Computed values

Task: estimate the r2SCAN+D3(BJ) result for Pt2Se3Te (P3m1).
Answer: lattice constant a 3.819 Å and lattice constant c 20.58 Å

Q: What does HSE06 hybrid DFT give for a thin (100)-oriented layer of MgSnP (about 9 Å thick, orientation given in the ordered crystal's axes, with cadmium in place of the outermost magnesium)?
A: The theoretical E_gap is 0.0 eV.

Task: estimate the r2SCAN meta-GGA result for ScAgSe2 (P-3m1).
Answer: lattice constant a 3.900 Å and lattice constant c 6.625 Å

Task: estimate the SCAN0 result for Cd substituting for Ga (site 2 of 2) in hexagonal Ga2S3 (1-in-12 replacement).
Answer: theoretical largest eigenvalue gap in the neighborhood of the Fermi level 2.692 eV, theoretical HOMO-LUMO gap 2.692 eV, net μ_spin per cell 1 μB and maximum site-projected spin moment 0.405 μB
Experimentally, undoped Ga2S3 (monoclinic, Cc) has a band gap of 3.05 eV (single crystal, 300 K, thermoreflectance).

Task: estimate the optPBE-vdW result for Au2Cu3In(10-10) (P-62m) (8.5 Å thick film).
Answer: DOS near EF (about ±0.2 eV) 0.334 states/eV per atom

Q: What does HSE06+D3 give for ordered PtS1.5Se0.5 (C2/m)?
A: The mean interlayer distance is 5.667 Å.

Task: estimate the mBEEF result for Al substituting for B (site 1 of 3) in YB4 (P4/mbm) (1-in-32 replacement) (remark: doubtful: it includes the strain energy of another functional's geometry).
Answer: energy of substitution 5.0 eV

Task: estimate the r2SCAN+rVV10 result for YAuO(100) (P4/nmm) (9.5 Å thick film).
Answer: ionization potential (IP) 3.9 eV

Q: What does r2SCAN meta-GGA give for the (100) surface of Sc4AsTe3 (I4/mmm) (11.4 Å film)?
A: The E_vac − EF is 3.3 eV.

Q: What does vdW-DF3-opt2 give for an ultrathin sheet of ScOI (C2/m) (number of layers: 1)?
A: The theoretical E_gap is 1.9 eV.

Task: estimate the WC result for ordered InP0.2As0.8(100) (Imm2) (4.3 Å thick film).
Answer: ionization potential (IP) 5.2 eV

Q: What does HSE06 hybrid DFT give for a neutral missing Ga atom (5-fold site) in CaZnGa3 (I-4m2) (25-atom supercell, referenced to the pure elements) (remark: doubtful: it includes the strain energy of another functional's geometry)?
A: The formation enthalpy is 1.2 eV.

Q: What does HSE06 hybrid DFT give for Cu7Al(11-20) (R-3m) (3.9 Å thick film)?
A: The theoretical E_gap is 0.0 eV.

Task: estimate the GGA-PBEsol result for HfTiNbSn(110) (P4mm) (7.4 Å thick film).
Answer: E_vac − EF 4.4 eV

Q: What does r2SCAN meta-GGA give for Mg2Y3Au3Zn(010) (Amm2) (6.5 Å thick film)?
A: The DOS near EF (about ±0.2 eV) is 0.906 states/eV per atom.

Q: What does MVS give for LiRaAgAs2(100) (I-4m2) (9.2 Å thick film)?
A: The theoretical E_gap is 0.3 eV.

Q: What does PET-OMAD-S (machine-learned potential) give for the (10-10) surface of Sc4RuCu2Ga (R-3m) (5.3 Å film)?
A: The surface energy σ is 1.6 J/m2.

Task: estimate the GGA-PBEsol result for a neutral missing P atom in ordered InP0.25As0.75 (R-3m) (32-atom supercell, referenced to the pure elements).
Answer: formation enthalpy 0.4 eV

Q: What does r2SCAN+SOC give for Sc3PTe(010) (P2_1/m) (5.8 Å thick film)?
A: The E_vac − EF is 3.3 eV.

Q: What does r2SCAN meta-GGA give for the (101) surface of MgSc5Ni4 (P4/mmm) (12.4 Å film)?
A: The E_vac − EF is 3.8 eV.

Task: estimate the PET-OMat-S (machine-learned potential) result for Pd2Pt5Au3Ag (Cm).
Answer: shear modulus (VRH average) 36.80 GPa, E_VRH 103.2 GPa, highest zone-center phonon frequency of the computed cell 172.2 cm-1, mixing energy relative to Pd2Au8Ag and Pd2Pt8Ag in the C2/m structure 50.14 meV/atom, Poisson's ratio νH in the Hill approximation 0.402 and longitudinal sound speed in the polycrystalline material 3.589 km/s

Q: What does HSE06 hybrid DFT give for In substituting for Sr in Sr2Cu3O5 (Cmmm) (1 in 8) (remark: doubtful: the cells may differ in a second way, such as a distortion that only some of them made, so their differences needn't come from the stated change)?
A: The DOS near EF (about ±0.4 eV) is 0.170 states/eV per atom.

Task: estimate the r2SCAN meta-GGA result for the (100) surface of MnAlSi (P4/nmm) (9.5 Å film).
Answer: DOS near EF (about ±0.2 eV) 0.477 states/eV per atom, spin polarization near the Fermi level -15.10 % and maximum site-projected spin moment 3.114 μB

Q: What does r2SCAN meta-GGA give for Mn substituting for Ta in L12 TaCo3 (Pm-3m) (1-in-8 replacement)?
A: The energy of substitution is 0.3 eV.

Q: What does r2SCAN+rVV10 give for RuPt4NiSi4 (Pm)?
A: The theoretical E_gap is 0.0 eV.

Task: estimate the GGA-PBEsol result for a neutral Pd-on-Sn antisite defect (site 3 of 3) in Sr2Pd3InSn4 (P-4m2) (30-atom supercell).
Answer: DOS near EF (about ±0.4 eV) 0.466 states/eV per atom

Task: estimate the DD-r2SCANH result for Sn substituting for Ga in Sr2CuGaO3S (P4/nmm) (x_Sn = 25%) (remark: doubtful).
Answer: theoretical largest eigenvalue gap in the neighborhood of the Fermi level 0.749 eV, net μ_spin per cell 0.500 μB and maximum site-projected spin moment 0.081 μB
Experiment gives undoped Sr2CuGaO3S (P4/nmm) a band gap of 2.43 eV (powder, diffuse reflectance).

Task: estimate the GGA-PBEsol result for a neutral Si-on-Sn antisite defect (site 2 of 2) in Sn2Si5CGe6 (P1) (28-atom supercell, referenced to the pure elements).
Answer: formation enthalpy -0.3 eV

Q: What does GGA-PBEsol give for Mn substituting for Mg (13-fold site) in Mg6YAg4 (P-6m2) (1-in-18 replacement)?
A: The energy of substitution is 1.5 eV.

Q: What does HSE06 hybrid DFT give for the (010) surface of BeZn3SeTe3 (Cm) (8.3 Å film)?
A: The surface energy σ is 0.2 J/m2.

Q: What does MACE-MPA-0 (machine-learned potential) give for TaW3 (Immm)?
A: The V/N is 17 Å3/atom.

Q: What does GGA-PBEsol give for La substituting for Ba in BaCuAs (P2_13) (1-in-16 replacement)?
A: The theoretical largest eigenvalue gap in the neighborhood of the Fermi level is 0.589 eV and the theoretical HOMO-LUMO gap is 0.000 eV.